Simulation summary

SnCu4Ag in F-43m, No. 216 by TM -> calculated bandgap 0.00 eV
RbICl2 in P63/mmc by hybrid DFT (HSE06) -> calculated bandgap 3.44 eV
ZnAg2GeS4 in I-42m, No. 121 by hybrid DFT (HSE06) -> calculated bandgap 1.73 eV; vs measured: band gap = 2.5 eV (tetragonal)
zinc-blende indium phosphide in F-43m, No. 216, strained +5.4% in shear between [001] and [110] by HSEsol -> calculated bandgap 1.22 eV; vs measured: unstrained InP (F-43m): band gap = 1.35 eV (300 K)
alpha-NaFeO2-type HfSrN2 by DFT (r2SCAN) -> calculated bandgap 0.63 eV
CdCsCl2Br in P4/mmm, No. 123 by hybrid DFT (HSE06) -> calculated bandgap 2.55 eV
rock-salt MgSe in Fm-3m by hybrid DFT (HSE06) -> calculated bandgap 2.65 eV; vs measured: MgSe (zincblende, F-43m): band gap = 4.0 eV
InAg5Ca in I-4m2, No. 119 by BEEF-vdW -> calculated bandgap 0.00 eV
Br3F in Cmc21 by DFT-PBEsol -> calculated bandgap 1.66 eV
Ta2ZnSe6 in P42/mnm, No. 136 by OFR2 -> calculated bandgap 0.00 eV
InScLuMg in F-43m, No. 216, at the lattice parameters of MgLaScIn by hybrid DFT (HSE06) -> calculated bandgap 0.00 eV
Zn3CdSe3Te in R3m, No. 160 by hybrid DFT (HSE06) -> calculated bandgap 1.44 eV
PdPtSi2 in Pmn21 by AM05 -> calculated bandgap 0.00 eV
Nb3ReS8 in R3m by rVV10 -> calculated bandgap 0.29 eV
Y2N in I41/amd, No. 141 by rev-vdW-DF2 -> calculated bandgap 0.00 eV
Bi2BaO6 in P-31m, No. 162 by SCAN0 -> calculated bandgap 3.69 eV; vs measured: optical gap = 1.93 eV (diffuse reflectance)
GaInY2N4 in Amm2, No. 38 by hybrid DFT (HSE06) -> calculated bandgap 1.58 eV
GeSi in Iba2, No. 45 by hybrid DFT (HSE06) -> calculated bandgap 0.00 eV; vs measured: Si0.5Ge0.5 (alloy, amorphous): optical gap = 1.45 eV (film, hydrogenated a-Si,Ge:H, about 50 at.% Ge, glow discharge, Tauc plot)
ZnO (zinc oxide) in R3m, No. 160, uniaxial strain ε = +3% along [0001] by DFT-PBEsol -> calculated bandgap 0.61 eV; vs measured: unstrained ZnO (phase not stated): band gap = 3.37 eV (bulk literature value)
GaSCl in P21/m, No. 11, at the lattice parameters of AlSCl by rSCAN -> calculated bandgap 3.29 eV
post-perovskite MgGeO3 in Cmcm by DD-RSH-CAM -> calculated bandgap 6.48 eV; vs measured: MgGeO3 (Pbca): optical gap = 5.68 eV (polycrystal, 295 K, diffuse reflectance)
Cu3PTe4 in P-43m by DFT (r2SCAN) -> calculated bandgap 0.00 eV
NiRuW2 in P4/mmm, No. 123 by hybrid DFT (HSE06) -> calculated bandgap 0.00 eV
LaH2Br in R-3m by r²SCAN+D3(BJ)-ATM -> calculated bandgap 2.66 eV